DFT results

MACE-MPA-0 (machine-learned potential) run on MgInAlO4 [R3m] finished: lowest zone-center optical phonon frequency (negative if imaginary) = 118.9 cm-1
r²SCAN run on Cs2TiSe3 [Cmcm], (010) plane strained biaxially by +2% (remark: without LO-TO splitting) finished: highest optical phonon frequency at Γ = 356 cm-1
GGA-PBEsol run on NaLiIn2Se4 [I-4] finished: elastic modulus C13 = 28.10 GPa, elastic modulus C33 = 34.24 GPa, elastic modulus C44 = 15.38 GPa, isotropic Poisson ratio (VRH) = 0.364, speed of sound (longitudinal, polycrystalline) = 3.190 km/s, S-wave velocity of the polycrystalline material = 1.476 km/s
GGA-PBEsol run on SrPtAuZn [R3m] finished: enthalpy of formation = -0.59 eV per atom
GGA-PBEsol run on AgVF6 [C2/m] (remark: without LO-TO splitting) finished: highest optical phonon frequency at Γ = 621 cm-1
PBEsol+D3(BJ) run on GaAl3BSb5 [R3m] (remark: doubtful: it includes the strain energy of another functional's geometry) finished: enthalpy of formation = 0.17 eV per atom
GGA-PBEsol run on ScNb2Al4 [I4/mmm], constrained to the ScW2Al4 lattice finished: N(E) within ~0.2 eV of E_F = 0.483 states/eV per atom
HSE12s run on MgCdZnS3 [R3m], +1% uniaxial deformation along [11-20] finished: computed minimum vertical band gap = 2.949 eV
GGA-PBEsol run on YPtAu2 [I4/mmm] finished: orientation-averaged ρλ product = 15.51 10⁻¹⁶ Ω m², basal-plane resistivity scaling figure of merit (ρ_0λ) = 15.25 10⁻¹⁶ Ω m², ρλ along the c-axis = 16.05 10⁻¹⁶ Ω m², isotropic Poisson ratio (VRH) = 0.386, speed of sound (longitudinal, polycrystalline) = 3.576 km/s, S-wave velocity of the polycrystalline material = 1.541 km/s
HSE run on C15 TaV2 [Fd-3m], (111) plane strained biaxially by +1.6% finished: lowest zone-center optical phonon frequency (negative if imaginary) = 128.0 cm-1
DSH run on Ba2AlTaO6 [Fm-3m], under an applied pressure of 2 GPa finished: computed minimum vertical band gap = 6.416 eV
r2SCAN+D3(BJ) run on MgZn5O6 [P3m1] finished: mean high-frequency relative permittivity = 4.003, long-wavelength refractive index n_∞ averaged over polarisation directions = 2.001
HSE12 run on MgRh2Si [Fm-3m] finished: computed energy gap = 0.00 eV
r²SCAN run on Ga2AlBAs4 [P3m1] finished: crystal density = 4.819 g/cc, average nearest-neighbor distance = 2.313 angstrom, a-axis lattice constant = 3.846 angstrom, unit cell dimension c = 12.82 angstrom, average distance from the As site to the atoms in its nearest-neighbour shell = 2.367 angstrom
DD-PBE0 run on ScInAlN3 [P3m1], under an applied pressure of 4 GPa finished: computed minimum vertical band gap = 3.164 eV
r²SCAN run on L12 Mn3Pt finished: a-axis lattice constant = 3.934 angstrom, crystal density = 9.819 g/cc, average nearest-neighbor distance = 2.781 angstrom, min. Mn–1NN distance = 2.781 angstrom, distance from Mn to its farthest first-shell neighbor = 2.781 angstrom [experimental value: a = 3.83 Å]